{"formula": "MgHg2S3", "sg": "Cm", "case": "Imm2 order", "xc": "r²SCAN+D4", "volume [Å³ per atom]": 24.6}
{"formula": "α-SnSe", "case": "applied [010]–[001] shear of +3.38%", "xc": "GLLB-SC", "mean electron mass [electron masses]": 0.22}
{"formula": "SrMg2Te3", "sg": "P-3m1, No. 164", "xc": "optB88-vdW", "hole mass (harmonic mean over directions) [m_e]": 0.298}
{"formula": "RaSb2O6", "sg": "P-31m, No. 162", "case": "ε_biax = +1.5% in the (0001) plane", "xc": "r2SCAN", "volume [Å³ per atom]": 16.7}
{"formula": "C2H6Zn", "sg": "P21/c", "case": "on the lattice of C2H6Hg", "xc": "rVV10", "remark": "doubtful", "hole mass (harmonic mean over directions) [m_e]": 2.913}
{"formula": "Cd2GeSiP4", "sg": "I-4, No. 82", "xc": "r2SCAN", "mean electron mass [electron masses]": 0.26}
{"formula": "Ag7Cu", "sg": "P4/mmm, No. 123", "case": "+2% biaxial strain in (110), no Poisson relaxation", "xc": "vdW-DF-cx", "density of states within about 0.2 eV of the Fermi level [states/eV per atom]": 0.287}
{"formula": "TaMn4Al3", "sg": "P4/mmm, No. 123", "xc": "rSCAN", "net moment [μB per atom]": 1.18}
{"formula": "Zn2TeSe", "sg": "P-4m2, No. 115", "xc": "HSE06", "energy of formation [eV per atom]": -0.72}
{"formula": "Mg2Sn2SiO8", "sg": "C2/m, No. 12", "xc": "MACE-MPA-0 (machine-learned potential)", "volume [Å³ per atom]": 11.8}
{"formula": "Au2Ag6Sb", "sg": "Immm", "xc": "PET-OMAD-S (machine-learned potential)", "bulk modulus [GPa]": 111}
{"formula": "BaSn2Te3", "sg": "P-3m1, No. 164", "case": "-1.2% strain applied along the [0001] axis", "xc": "HSE06", "volume [Å³ per atom]": 35.8}
{"formula": "MgS", "sg": "Cmcm", "xc": "r²SCAN+rVV10", "density [g/cm³]": 2.343, "mean distance to the nearest neighbour [Å]": 2.539, "lattice constant a [Å]": 3.551, "lattice constant b [Å]": 12.54, "lattice constant c [Å]": 3.591, "mean distance from the Mg site to its 5 nearest neighbours [Å]": 2.542, "measured": "MgS (cubic, Fm-3m): density = 2.68 g/cm³ (298 K)"}
{"formula": "ZrRuFePb", "sg": "F-43m, No. 216", "xc": "PBEsol", "volume [Å³ per atom]": 16.2}
{"formula": "InGa3Al2N6", "sg": "C222, No. 21", "xc": "LDA", "remark": "doubtful: it includes the strain energy of another functional's geometry", "energy of formation [eV per atom]": -0.91}
{"formula": "RhAgNiAl5", "sg": "P3m1, No. 156", "case": "pressurized to 4 GPa", "xc": "r2SCAN", "lattice constant a [Å]": 4.158, "lattice constant c [Å]": 7.827, "density [g/cm³]": 5.729, "mean distance to the nearest neighbour [Å]": 2.471, "shortest distance from Ni to its first shell of neighbours [Å]": 2.502, "longest distance from Ni to its first shell of neighbours [Å]": 3.090}
{"formula": "Nb6W", "sg": "R-3", "xc": "TM", "density of states within about 0.2 eV of the Fermi level [states/eV per atom]": 1.224}
{"formula": "TiCoCu", "sg": "I4mm, No. 107", "case": "ε_biax = +0.8% in the (001) plane", "xc": "PBEsol", "net moment [μB per atom]": 0.12}
{"formula": "6H-ZnS", "case": "+3% strain applied along the [11-20] axis", "xc": "SCAN", "hole mass (harmonic mean over directions) [m_e]": 0.435, "measured": "unstrained ZnS (phase not stated): hole mass = 0.57 m_e (weighted average)"}
{"formula": "MgCo3V4O12", "sg": "Im-3", "xc": "r2SCAN", "volume [Å³ per atom]": 9.7}
{"formula": "Fe3Pt2Pd", "sg": "P4/mmm, No. 123", "case": "↑↑↓ spin order", "xc": "WC", "net moment [μB per atom]": 0.53}
{"formula": "InGa3N3As", "sg": "R3m", "xc": "HSE06", "remark": "doubtful: it includes the strain energy of another functional's geometry", "energy of formation [eV per atom]": -0.28}
{"formula": "Ba2Sr4N3H3", "sg": "C2/m", "case": "+0.5% biaxial strain in the (010) plane", "xc": "r²SCAN+rVV10", "mean electron mass [electron masses]": 0.58}
{"formula": "Cs2GeCl3Br", "sg": "I4mm, No. 107", "case": "in the unit cell of Cs2SnCl3Br", "xc": "r²SCAN+D3(BJ)", "calculated smallest direct gap [eV]": 2.064}
{"formula": "CIN", "sg": "P4/nmm, No. 129", "xc": "LDA", "remark": "without LO-TO splitting", "top optical phonon [cm⁻¹]": 2192, "measured": "CIN (R3m): highest zone-centre phonon = 2172 cm⁻¹ (78 K, Raman)"}
{"formula": "Cu2CdSiTe4", "sg": "Ama2, No. 40", "case": "applied [100]–[010] shear of +6.75%", "xc": "PBEsol+D3(BJ)", "calculated smallest direct gap [eV]": 0.331}
{"formula": "CoNi2Zn", "sg": "P4mm, No. 99", "xc": "MACE-MPA-0 (machine-learned potential)", "remark": "without LO-TO splitting", "top optical phonon [cm⁻¹]": 258}
{"formula": "InAl3N2P2", "sg": "Cmm2", "case": "on the lattice of InAl3N2As2", "xc": "HSE06", "density of states within about 0.2 eV of the Fermi level [states/eV per atom]": 0.137}
{"formula": "YReCo4", "sg": "F-43m, No. 216", "xc": "MACE-MPA-0 (machine-learned potential)", "lowest optical phonon at the zone centre (negative if imaginary) [cm⁻¹]": -31.46}
{"formula": "TiAu2Zn", "sg": "P4/mmm, No. 123", "xc": "r2SCAN", "net moment [μB per atom]": 0.28}
{"formula": "Pt3SSe3Te2", "sg": "Cm, No. 8", "xc": "HSE06", "calculated band gap [eV]": 0.00}
{"formula": "Ag2YGaGeO6", "sg": "C2, No. 5", "xc": "r2SCAN", "calculated smallest direct gap [eV]": 1.834}